DFT results

- Pd6AgGa3 (C2/m), no spin: PBE atomic volume 15.4 Å^3/atom
- Co3NiGeO8 (R3m): r2SCAN+U calculated density 5.66 g/cm3, energy above the lowest-energy combination of other phases 122 meV per atom, DOS(EF) 0.15 per eV per atom
- Cr8O21 (P1): r2SCAN+U net spin moment 0.00 Bohr magnetons per atom
- Re2EuB6 (Immm): PBE E_form -0.37 eV atom⁻¹
- NiCaRb2F6 (P4/mmm): r2SCAN+U calculated E_gap 4.94 eV
- Mn4ThAs4 (P2/m): r2SCAN net spin moment 0.00 Bohr magnetons per atom
- Mn2Sr2O5 (Cmcm): r2SCAN+U E_form -2.49 eV atom⁻¹
- RhNiK2O6 (C2/c): r2SCAN+U net spin moment 0.00 Bohr magnetons per atom
- La3SbSe3 (P4/nmm): HSE06 calculated E_gap 0.00 eV
- TaLaBa2O6 (Cmc21): r2SCAN atomic volume 19.1 Å^3/atom
- CrBaSiO4 (Pmn21): r2SCAN+U (remark: the magnetic order is undecided) net spin moment 0.57 Bohr magnetons per atom
- Pb2Cs2Te3 (I213): r2SCAN atomic volume 57.5 Å^3/atom
- Ba2PtOsN2 (P-3m1): HSE06 calculated smallest direct gap 1.80 eV
- BeB2C2 (Cc): DD-r2SCANH calculated E_gap 2.41 eV
- Sn2NiZr6 (P-62m), NM calculation: r2SCAN bulk elastic modulus 116 GPa
- MnLi2Se2 (Ibam): r2SCAN+rVV10 calculated density 3.87 g/cm3, energy above the lowest-energy combination of other phases 58 meV per atom, cohesion energy 3.59 eV atom⁻¹
- Rh3LuB (Pm-3m): r2SCAN rigidity modulus 100.4 GPa, Young's modulus (Y) 259 GPa
- Co3MgLa3C3 (Pmmm): r2SCAN atomic volume 19.1 Å^3/atom
- CuLuO2 (R-3m): an estimate of Ce³⁺'s light (PBEsol ΔSCF and a learned potential's force constants) estimated Stokes shift of the Ce³⁺ emission 0.28 eV, est. emission FWHM per band (Ce³⁺ doublet, 300 K) 226 meV
- AgSbO3 (P-31c): r2SCAN+rVV10 calculated density 6.77 g/cm3, energy above the lowest-energy combination of other phases 26 meV per atom, cohesion energy 4.07 eV atom⁻¹
- P3-VNaS2: r2SCAN atomic volume 18.2 Å^3/atom [lab value: volume 16.98 Å³/atom (diffraction)]
- SnCaSr2Se4 (Cmmm): r2SCAN+rVV10 calculated density 4.71 g/cm3, energy above the lowest-energy combination of other phases 49 meV per atom, cohesion energy 4.40 eV atom⁻¹
- Li2CeP2 (P-3m1): r2SCAN bulk elastic modulus 58 GPa
- CrFeMn2O6 (R3): r2SCAN atomic volume 9.8 Å^3/atom